First-principles data

Task: estimate the AM05 result for cadmoselite (cadmium selenide).
Answer: K0 49 GPa
In the lab, it shows a bulk modulus of 53 GPa.

Q: What does PBEsol give for wurtzite ZnO (P63mc) (remark: without LO-TO splitting)?
A: The ω_max(Γ) is 531 cm-1.
When it is measured, the highest zone-centre phonon is 552 cm⁻¹ (the silent B1 mode, at 10 K, by inelastic neutron scattering, on a single crystal).

Q: What does PBEsol give for Ta₃Ru₂ (P4/mmm) (-0.5% biaxial strain parallel to (100))?
A: The lattice parameter c is 15.60 Å, the D_calc is 15.55 g cm⁻³, the mean nearest-neighbor separation is 2.737 Å, the minimum first-shell coordination distance d_min of Ru is 2.714 Å, the longest center-to-vertex distance in the Ru coordination polyhedron is 3.252 Å and the strain perpendicular to the (100) plane is 1.039 %.

Task: estimate the PBE result for PbHfO₃ (lead hafnate) (P4mm).
Answer: formation energy -2.55 eV per atom

Q: What does PET-MAD-S 1.6+D3(BJ) (machine-learned potential) give for Br₂Cl₃F₃ (Cm) (+1.5% biaxial strain parallel to (001))?
A: The volume is 22.9 A^3/atom.

Task: estimate the r2SCAN+rVV10 result for V₃Hf₂Ta₃C₈ (Pm) (remark: doubtful: it includes the strain energy of another functional's geometry).
Answer: formation energy -0.73 eV per atom

Q: What does r2SCAN+rVV10 give for SnPtSe₄ (P3̄m1) (+0.75% biaxial strain parallel to (0001))?
A: The volume is 23.9 A^3/atom.

Q: What does HSE06+D3(BJ)-ATM give for 2H delafossite copper gallium oxide?
A: The theoretical direct band gap is 3.489 eV.
Experiment gives CuGaO2 (Pna21) a band gap of 1.47 eV (powder, diffuse reflectance absorption edge).